crystal & space group & case & method & remark & result & lab value \\
\hline
Cs5H4F & C2/m & - & DFT-PBEsol & without LO-TO splitting & highest optical phonon frequency at Γ 662 cm-1 & - \\
Zr3Ti3Ge2P & P-62m & - & r²SCAN+SOC & - & formation energy -1.02 eV per atom & - \\
YGe2NbO8 & I-4m2 & - & mBJ & doubtful & effective mass of electrons 3.81 m₀ & - \\
Ga2AlSbAs2 & Cm & - & AFQMC & - & E_coh 3.444 eV per atom & - \\
LuAgO2 & P63/mmc & - & DFT-PBEsol & - & average volume per atom 15.3 A^3/atom & - \\
MgPb3SnS5 & R3m & - & DFT-PBEsol & - & formation energy -0.69 eV per atom & - \\
LaTaO4 & I4_1/a & +3.6% (001) biaxial strain, out-of-plane dimension fixed & DFT-r2SCAN & without LO-TO splitting & highest optical phonon frequency at Γ 805 cm-1 & unstrained LaTaO4 (P21/c): highest zone-centre phonon 832 cm⁻¹ (polycrystal, 97.5% dense, infrared reflectivity fit) \\
Hg5S2Se3 & Imm2 & - & DFT-r2SCAN & - & average volume per atom 28.1 A^3/atom & - \\